nepheline (NaAlSiO4) (P63): calculated and measured properties

Density: calculated: r2SCAN+rVV10 2.78 g/cm³; r2SCAN 2.68 g/cm³ | measured: 2.619 g/cm³ (nepheline, hexagonal); 2.6 g/cm³ (nepheline); 2.623 g/cm³ (nepheline, 293 K); 2.61 g/cm³ (nephelite, specific gravity)
Formation energy: calculated: r2SCAN+rVV10 -2.971 eV/atom; r2SCAN -2.97 eV/atom | measured: -504 kcal/mol, or -3.122 eV/atom (formation enthalpy, nepheline, 298 K); -2105.4 kJ/mol, or -3.1174 eV/atom (formation enthalpy, nepheline, 298 K); -497 kcal/mol, or -3.079 eV/atom (formation enthalpy, nepheline, 298 K)
Static dielectric constant: calculated: r2SCAN+rVV10 6.8 | measured: 6.82 (nepheline, natural mineral); 6.2 (nepheline, at 50 Hz)
Volume: calculated: r2SCAN+rVV10 12.14 Å³/atom; r2SCAN 12.57 Å³/atom | measured: 13.09 Å³/atom (diffraction)